Computed values

r2SCAN+D3(BJ) gives WMoS4 [Cm] a calculated bandgap of 1.03 eV. Experimentally, WMoS4 (alloy, P63/mmc) has a band gap of 1.4 eV (photoluminescence at ambient conditions).

optB86b-vdW gives a sheet of 3R-MoSe2 [R3m] (2 layers) (remark: doubtful) a CBM depth below vacuum of 4.08 eV.

PET-OMat-S (machine-learned potential) gives a neutral C vacancy in HfTiC2 [R-3m] (28-atom cell, from the pure elements) a formation energy E_f of 0.66 eV.

rev-vdW-DF2 predicts that a (100)-oriented surface of β-Cu2BaS2 (3.9-Å-thick slab) (remark: doubtful: it includes the strain energy of another functional's geometry) has a specific surface energy of 0.78 J m⁻².

r2SCAN gives a (010)-oriented surface of orthorhombic intermetallic VSn2 [Fddd] (9.5-Å-thick slab) a specific surface energy of 1.06 J m⁻².

MACE-MPA-0 (machine-learned potential) gives rhombohedral ordered Mg0.5Hg0.5SiS3 [R3] a formation energy of -0.52 eV atom⁻¹.

HSE06@PBE gives orthorhombic ordered K0.5Na0.5LaSn2O6 [Pmm2] a calculated bandgap of 2.82 eV.

PBEsol gives hexagonal zirconium manganese nickel telluride (Zr12MnNiTe4) [P-62m] (remark: doubtful: it includes the strain energy of another functional's geometry) a formation energy of -0.60 eV atom⁻¹.

LDA gives a neutral Zr vacancy in ε-ZrH2 [I4/mmm] (24-atom cell, H-rich) (remark: doubtful: it includes the strain energy of another functional's geometry) a formation energy E_f of 0.97 eV.

PET-OMAD-S (machine-learned potential) predicts that monoclinic ordered Ge0.5Sn1.5SiN4 [Pm] has a polycrystalline transverse sound velocity of 3.057 km s⁻¹ and an elastic-constant Debye temperature TD of 427.8 K.

LDA gives Ge4TeSe3 [R3m] a second-order elastic constant C44 of 41.67 GPa, a polycrystalline Poisson's ratio ν (Hill average) of 0.228, a polycrystalline longitudinal sound velocity of 3.960 km s⁻¹, a polycrystalline transverse sound velocity of 2.352 km s⁻¹ and an elastic-constant Debye temperature TD of 273.6 K.

MACE-MPA-0 (machine-learned potential) gives monoclinic cobalt platinum silicide (CoPtSi2) [P21] a cell volume per atom of 12.7 Å³/atom.

HSE06@PBE gives a (11-20)-oriented surface of rhombohedral ordered Ge0.25Si0.75 [R3m] (H-terminated 3.9 Å slab) a calculated bandgap of 2.85 eV.

r2SCAN gives the neutral Pb self-interstitial (Pb_i) in rhombohedral magnesium lead selenide (MgPb3Se4) [R-3m] (32-atom simulation cell) a maximum host-atom displacement of 0.625 Å.

PBE gives alpha-Mg a DOS within ~0.4 eV of EF of 0.389 states/eV per atom.

r2SCAN gives a Nb substitutional on Ti (NbTi) in Ti2La2O7 pyrochlore (1/8 substitution) a total spin moment per cell of 1 μB and a maximum site-projected spin moment of 0.396 μB.

HSE06 predicts that a (11-20)-oriented surface of rhombohedral ordered Si0.5Ge0.25Sn0.25 [R3m] (H-terminated 4.1 Å slab) has a CBM depth below vacuum of 2.65 eV.

r2SCAN predicts that a neutral O vacancy (site 3 of 4) in Bi2Al4O9 [Pbam] (30-atom cell, from the pure elements) (remark: doubtful: it includes the strain energy of another functional's geometry) has a formation energy E_f of 5.15 eV.

PBE predicts that an Al substitutional on Sn (AlSn) (site 2 of 2) in rhombohedral ordered Mg0.5Cd0.5SnO3 [R3] (with 12.5% aluminum) has a total spin moment per cell of 1 μB and a maximum site-projected spin moment of 0.119 μB.

PBEsol gives a (0001)-oriented surface of D019 GaFe3 (8.2-Å-thick slab) a DOS within ~0.2 eV of EF of 0.825 states/eV per atom, a degree of spin polarisation around EF of -42.91 % and a maximum site-projected spin moment of 2.448 μB.

PBEsol predicts that rhombohedral titanium tin sulfide (TiSn3S8) [R-3m] has an a-axis length of 7.314 Å and a length of lattice vector c of 17.23 Å.

HSE06@PBE gives the (010) surface of InGaN2 [Pmc21] (11.8 Å film) a calculated direct band gap of 1.292 eV. In experiments on In0.5Ga0.5N (alloy, wurtzite, P63mc), the band gap is 1.75 eV (film, 295 K, optical absorption).

LDA gives a (11-20)-oriented surface of hexagonal intermetallic TiAl [P-6m2] (8.5-Å-thick slab) (remark: doubtful: it includes the strain energy of another functional's geometry) a specific surface energy of 1.75 J m⁻².

PBE predicts that a Si substitutional on C (SiC) in triclinic Zr3CN2 [P-1] (1/4 substitution) has an a-axis length of 3.324 Å, a lattice parameter b of 5.757 Å, a length of lattice vector c of 8.784 Å, a mean dopant-site bond length (CN = 6) of 2.476 Å and a volumetric strain based on volume per atom of 4.117 %.